crystal & symmetry & system & method & remark & result & observed \\
\hline
Ti5NiBSi2 & Amm2 & - & LDA & - & average DOS within approximately ±0.4 eV of the Fermi level 0.908 states/eV per atom & - \\
rutile MgF2 & P42/mnm & (001) surface, 6.0 Å film & PW91 & - & CBM depth below vacuum 2.01 eV & - \\
AgCuAl(11-20) & No. 156 & t_film = 5.6 Å & PBEsol & - & surface energy per unit area 1.24 J m⁻² & - \\
ZrTi2N3 & No. 139 & neutral missing N atom (next to 5 Ti and 1 Zr), vs. pure elements, 30 atoms/cell & r2SCAN & - & formation energy E_f 3.26 eV & - \\
β-Ge3N4 & No. 176 & neutral Cu interstitial, 28-atom supercell, Ge-rich conditions & MACE-MPA-0 (machine-learned potential) & - & formation energy E_f 2.14 eV & - \\
MnFeAl2(110) & No. 123 & t_film = 8.1 Å & PBEsol & - & surface energy per unit area 2.23 J m⁻² & - \\
TaGe2 & P3212 & Al substituting for Ge, 1 in 18 & MACE-MPA-0 (machine-learned potential) & - & ΔE_sub -0.33 eV & - \\
Al2O3(11-20) & No. 148 & t_film = 7.2 Å & PBE0@PBE & - & CBM depth below vacuum 2.90 eV & Al2O3 (phase not stated): electron affinity = 1.35 eV \\
Sr3Nb2TiO9 & No. 164 & neutral missing Sr atom (site 1 of 2), 30 atoms per supercell & PBE & - & average DOS within approximately ±0.4 eV of the Fermi level 0.181 states/eV per atom & - \\
HfThSi2O8 & I-4m2 & P substituting for O (site 1 of 2), 1 in 24 & HSEsol & doubtful & calculated largest gap near EF 1.854 eV & - \\
LaScO3 & No. 11 & - & PBEsol & - & electron band mass 0.74 mₑ & - \\
HfSnO4 & No. 11 & neutral missing O atom (next to 3 Sn), 24 atoms per supercell & LDA & - & mean radial shift ⟨Δr⟩ of the defect's first neighbours (negative if inward) -0.029 Å; maximum host-atom displacement Δr_max 0.278 Å & - \\
GaS & P63mc & - & HSE06@PBE & - & calculated Eg^dir 2.647 eV & GaS (P63/mmc): smallest direct gap = 2.92 eV (modulated reflectance at room temperature) \\
BAl3N4 & P-43m & Hg substituting for B, 1 in 4 & PBE+D3(BJ) & doubtful: the moment doesn't fit the electron count, so bands are partly filled on this k-mesh & net spin magnetic moment per cell 0.539 Bohr magnetons; max. atomic spin moment ms 0.044 Bohr magnetons & - \\
Pb3SeTe2 & I4/mmm & (110) surface, 12.7 Å film & AM05 & - & CBM depth below vacuum 3.51 eV & - \\
Hf3Si3P8 & Imm2 & Ta substituting for Hf (site 1 of 2), 1 in 6 & PBEsol & doubtful: it includes the strain energy of another functional's geometry & ΔE_sub 0.89 eV & - \\